According to r2SCAN, NbW (Pm-3m, #221) has an energy of formation of -0.03 eV/atom.

As measured, Ca (Fm-3m) has a volume of 43.93 Å³/atom (298 K, diffraction). At the AM05 level, fcc Ca (Fm-3m) shows a volume of 41.3 Å³/atom.

At the PBE+SOC level, AlB2-type zirconium diboride shows a density of states within about 0.2 eV of the Fermi level of 0.106 states/eV per atom.

At the vdW-DF2 level, elpasolite cesium silver bismuth bromide (1.5 GPa) shows a volume of 37.0 Å³/atom.

According to PBEsol, B3N2P (I-4m2, #119) ((100)-plane biaxial strain: +2%, cell clamped out of plane) has a mean distance to the nearest neighbour of 1.685 Å, a shortest distance from N to its first shell of neighbours of 1.638 Å and a longest distance from N to its first shell of neighbours of 1.666 Å.

At the optB88-vdW level, B2 cobalt aluminide shows a volume of 11.7 Å³/atom.

At the PBEsol on HSE06 bands+SOC level, TiSiC2 (P-4m2, #115) shows an electron mobility at 300 K (along c) of 1299 cm²/(V s), a hole mobility at 300 K (mean over directions) of 178.0 cm²/(V s), a hole mobility at 300 K (in the basal plane) of 108.8 cm²/(V s), a hole mobility at 300 K (along c) of 316.3 cm²/(V s), a hole mobility at 300 K (in the strained plane, on average) of 212.6 cm²/(V s) and a hole mobility at 300 K (normal to the strained plane) of 108.8 cm²/(V s).

In the lab, unstrained MgO (Fm-3m) shows a density of 3.58 g/cm³ (Irtran 5). In the lab, unstrained MgO (rock salt, Fm-3m) shows a = 4.2 Å (powder XRD). At the PBEsol level, MgO (magnesium oxide) (ε_biax = -1.2% in the (111) plane) shows a lattice constant a of 4.189 Å, a density of 3.643 g/cm³, a mean distance to the nearest neighbour of 2.094 Å, a shortest distance from O to its first shell of neighbours of 2.094 Å, a longest distance from O to its first shell of neighbours of 2.094 Å and a strain normal to the (111) plane of 0.420 %.

According to revTPSS, antifluorite rubidium selenide (Fm-3m, #225) has a mean electron mass of 0.34 m_e.

As measured, In0.5Al0.5N (alloy, wurtzite, P63mc) has an optical gap of 2.56 eV (film, sputtered on sapphire, degenerate n-type 10^20-10^21 cm-3, Burstein-Moss shifted). At the PBE0@PBE level, ordered In0.5Al0.5N (R3m, #160) (ε_biax = +1% in the (0001) plane) shows a calculated band gap of 2.53 eV.

At the SCAN level, Li3Au (Fm-3m) (+1.5% uniaxial strain along [001]) shows a density of states within about 0.2 eV of the Fermi level of 0.292 states/eV per atom, a mean Fermi velocity of 7.846 10⁵ m/s, an energy relative to the unstrained cell of 0.118 meV/atom and a uniaxial stress, positive in tension of 0.095 GPa.

According to PET-OMAD-S (machine-learned potential), ordered In0.5Al0.5Sb (P-4m2, #115) (ε_biax = -2.25% in the (001) plane) has a volume of 31.0 Å³/atom.

Experimentally, GaAs (F-43m) has a volume of 22.59 Å³/atom (diffraction). At the PET-MAD-S 1.6 (machine-learned potential) level, zinc-blende GaAs (F-43m) shows a volume of 22.8 Å³/atom.

At the PBE+SOC level, D022-TiGa3 shows a density of states within about 0.2 eV of the Fermi level of 0.377 states/eV per atom and a mean Fermi velocity of 5.377 10⁵ m/s.

At the PBE level, NbMo2 (P-3m1, #164) shows a density of states within about 0.2 eV of the Fermi level of 0.532 states/eV per atom and a mean Fermi velocity of 7.753 10⁵ m/s.

Measurements on ZrO2 (tetragonal (Y-TZP), P42/nmc) at ambient pressure find a thermal conductivity of 3 W/(m K) (ceramic, yttria-stabilised). Measurements on ZrO2 (tetragonal, P42/nmc) at ambient pressure find a thermal conductivity of 3 W/(m K) (ceramic, yttria-stabilised (Y-TZP)) and a thermal conductivity of 2.5 W/(m K) (ceramic, 293 K, Y2O3-stabilised (Y-TZP)). According to PET-MAD-S 1.6 (machine-learned potential), ZrO2 (P42/nmc) (at 2.5 GPa) has a mean lattice thermal conductivity at 300 K of 5.433 W/(m K), a lattice thermal conductivity across the c axis at 300 K of 5.928 W/(m K), a lattice thermal conductivity along the c axis at 300 K of 4.442 W/(m K) and a mean lattice thermal conductivity at 300 K with a single isotope of each element of 5.453 W/(m K).